Computed values

orthorhombic Ag3VO4 (space group Imm2, no. 44) by SG4 → volume per atom 14.2 A^3/atom; vs observed: Ag3VO4 (C2/c): volume = 14.55 Å³/atom (153 K, diffraction)
orthorhombic PtNi5 (space group Cmmm, no. 65) by PBEsol → volume per atom 11.2 A^3/atom
CsLuTe2 (space group R-3m) by PET-OMAD-S+D3(BJ) (machine-learned potential) → volume per atom 34.8 A^3/atom
NaHgBiBr3Cl3 (space group P1) by MACE-MPA-0 (machine-learned potential) → volume per atom 35.5 A^3/atom
monoclinic InSb2GaAlAs5 (space group Cm, no. 8) by HSE06 → volume per atom 27.4 A^3/atom
hexagonal MgGeSe2 (space group P63mc, no. 186) by LDA → volume per atom 24.6 A^3/atom
CdSnTe2 (space group R-3m) by BEEF-vdW → volume per atom 31.7 A^3/atom
SiGeN2 (space group Pmn21) by LDA → volume per atom 13.2 A^3/atom
trigonal In4PAsSb2 (space group P3m1, no. 156) by rev-vdW-DF2 → volume per atom 32.2 A^3/atom
orthorhombic B3N2As (space group C222, no. 21) by rev-vdW-DF2 → volume per atom 8.3 A^3/atom
trigonal LiZrSe2 (space group P-3m1, no. 164), [0001] axis strained uniaxially by -1.5% by MACE-MPA-0 (machine-learned potential) → volume per atom 20.2 A^3/atom
orthorhombic In3NAs2 (space group Imm2, no. 44) by r2SCAN → volume per atom 23.4 A^3/atom
monoclinic PdPtAuCu2 (space group Cm, no. 8) by PET-OMat-S (machine-learned potential) → volume per atom 14.6 A^3/atom
tetragonal CaRuZn2 (space group P4/mmm, no. 123) by r2SCAN → volume per atom 17.2 A^3/atom
orthorhombic VWB2 (space group Amm2, no. 38), 10 GPa by r2SCAN → volume per atom 9.4 A^3/atom
hexagonal PdCu2Sn2 (space group P-6m2, no. 187) by HSE12s → volume per atom 18.2 A^3/atom